## rutile molybdenum dioxide (1 0 0) in P4_2/mnm, tetragonal, 9.3 Å thick film
PBE results
electron work function: 4.71 eV
measured: MoO2 (monoclinic distorted rutile, P21/c): work function 5.15 eV (VLEED)

## ordered Sn0.25Si0.25Ge0.5 in R3m, rhombohedral
MACE-MPA-0 (machine-learned potential) results
atomic volume: 25.3 Å³/atom